AsIn3P2 in P-3m1, trigonal | r2SCAN+D3(BJ) (remark: doubtful: it includes the strain energy of another functional's geometry) | enthalpy of formation -0.1 eV per atom
PtReSb in F-43m, cubic, with the lattice vectors of MnPtSb | AM05 (remark: without LO-TO splitting) | highest Γ-point phonon frequency 161 1/cm
MoPtTe4 in P-6m2, hexagonal, ε_biax = +1% in the (0001) plane | PBE | average DOS within approximately ±0.2 eV of the Fermi level 0.484 states/eV per atom
BrIn in Cmcm, orthorhombic, under uniaxial strain of +2% in the [100] direction | r2SCAN+rVV10 | calculated lowest direct bandgap 1.415 eV [observed: unstrained BrIn (Cmcm): smallest direct gap = 2.33 eV (2 K, polarised reflection)]
Al6NbTi in Cmmm, orthorhombic | PBEsol | average DOS within approximately ±0.2 eV of the Fermi level 0.314 states/eV per atom
ordered Si0.375Ge0.625 in P3m1, trigonal | MS2 | enthalpy of formation 0.0 eV per atom
ordered SrHf0.5Ti0.5O3 in Amm2, orthorhombic, ε_biax = -1% in the (001) plane | PBE | cell volume per atom 13 A^3/atom
B2 NiSi | PW91 | cell volume per atom 12 A^3/atom [observed: NiSi (Pnma): volume = 12.15 Å³/atom (diffraction)]
INa in Fm-3m, cubic | MACE-MPA-0 (machine-learned potential) | cell volume per atom 35 A^3/atom [observed: volume = 33.90 Å³/atom (diffraction)]
ordered Zr0.5Ti2.5CN in C2, monoclinic | GFN1-xTB (tight binding) | modulus of rigidity (Hill average) 78.77 GPa | VRH Young's modulus 209.4 GPa | Poisson's ratio (Voigt–Reuss–Hill average) 0.329 | longitudinal sound velocity v_l (polycrystalline) 7.500 km/s | isotropic aggregate V_S 3.787 km/s | θ_D^el 558.9 K
C2Si in P3m1, trigonal | HSE06@PBE | calculated lowest direct bandgap 4.051 eV
CuPt-ordered In0.5Ga0.5Sb in R3m, rhombohedral, under uniaxial strain of +1% in the [11-20] direction | PBEsol | softest optical mode frequency at q = 0 (negative if unstable) 33.32 1/cm
Al2NP in P-4m2 | PBE | stiffness matrix element C13 95.31 GPa | stiffness matrix element C33 142.1 GPa | stiffness matrix element C44 76.28 GPa | Poisson's ratio (Voigt–Reuss–Hill average) 0.276 | empirical-model Hv 9.665 GPa | longitudinal sound velocity v_l (polycrystalline) 8.677 km/s
Li2MgO8P2Pb in P-3, trigonal, under uniaxial strain of +0.8% in the [11-20] direction | PBE | elastic strain energy 0.267 meV/atom | stress along the uniaxial loading direction (positive for tension) 1.015 GPa
CGeSn in Imm2, orthorhombic | PBEsol | average DOS within approximately ±0.2 eV of the Fermi level 0.318 states/eV per atom
Ag3AsLi3Sb in P3m1, trigonal | PBEsol | enthalpy of formation -0.3 eV per atom